Simulation summary

| formula | space group | measured | method | result |
|---|---|---|---|---|
| Cd2TeSe | R3m | - | HSE06+D3 | calculated minimum direct energy gap 1.11 eV; D_calc 5.87 g/cc; energy relative to competing phases 20 meV/atom |
| MgBe2Se3 | Cmc21 | - | DFT-HSE06 | calculated minimum direct energy gap 4.43 eV; calculated fundamental gap including spin–orbit effects 4.23 eV |
| cubic perovskite RbZnF3 | - | - | DFT-HSE06 | calculated minimum direct energy gap 7.69 eV |
| chalcopyrite AgAlSe2 | - | band gap 2.55 eV | DFT-HSE06 | calculated minimum direct energy gap 2.31 eV; calculated fundamental gap including spin–orbit effects 2.26 eV |